Simulation summary

We ran LDA on rhombohedral PbSnTe$_2$ (#160) (ε = +2.4% along [1-100], all other strain components zero) (remark: without LO-TO splitting) and found that its top optical phonon is 137 cm⁻¹. Measurements on unstrained Pb0.5Sn0.5Te (alloy, cubic rocksalt, Fm-3m) find a highest zone-centre phonon of 41.13 cm⁻¹ (300 K, inelastic neutron scattering).